First-principles data

* HfTi2VO8 in Cm, No. 8: PET-OMat-S+D3(BJ) (machine-learned potential) vt (polycrystal) 3.296 km/s, Debye temperature from elastic wave velocities 472.8 K
* diplatinum silicide (Pt2Si) in Pnma, No. 62: PBE (remark: doubtful: it includes the strain energy of another functional's geometry) E_f -0.59 eV atom⁻¹ [expt.: Pt2Si (I4/mmm): formation enthalpy = -190 kJ/mol (298.15 K, calorimetry)]